Q: What does DFT (PBEsol) give for HgBa$_2$O$_3$ in C2/c?
A: The theoretical VBM–CBM gap is 1.31 eV.

Task: estimate the DFT-LDA result for Al2NP in P3m1 (+6.75% shear strain between [0001] and [1-100]) (remark: without LO-TO splitting).
Answer: maximum zone-center phonon frequency (no LO-TO splitting) 655 cm-1

Task: estimate the PET-MAD-S 1.6+D3(BJ) (machine-learned potential) result for Ga$_4$Te$_2$SeS in P3m1 (+2.4% biaxial strain in the (0001) plane) (remark: without LO-TO splitting).
Answer: maximum zone-center phonon frequency (no LO-TO splitting) 300 cm-1

Q: What does DFT (r2SCAN) give for ordered In$_{0.75}$Al$_{0.25}$P in Cm (on the lattice of Ga3AlP4)?
A: The directional harmonic mean hole mass ⟨1/m$_h$*⟩⁻¹ is 0.285 m_e.

Q: What does DFT-LDA give for LaCuOSe in P4/nmm?
A: The directional harmonic mean hole mass ⟨1/m$_h$*⟩⁻¹ is 0.534 m_e.
In experiments on LaCuOSe (P4/nmm), the hole mass is 1.6 m_e (1.7e+21 carriers per cm³, 298 K, Mg-doped, degenerate p-type, epitaxial film, free-carrier absorption).

Q: What does HSE06@PBE give for WPbBa$_2$O$_6$ in I4/m?
A: The theoretical direct gap E$_g$,dir is 3.173 eV.

Q: What does DFT (PBE) give for Sn$_2$Ni$_3$Mn$_3$ in Pm (-2.4% uniaxial strain along [100])?
A: The magnetization M is 0.55 Bohr magnetons per atom.
Experimentally, unstrained Ni1.5Mn1.5Sn (alloy, Fm-3m) has a saturation moment per atom of 1 μB (3 K, SQUID M(H) extrapolated from 7 T to zero field).

Q: What does DFT (r2SCAN) give for CaIn2Se4 in Aem2 (remark: doubtful)?
A: The directional harmonic mean hole mass ⟨1/m$_h$*⟩⁻¹ is 1.009 m_e.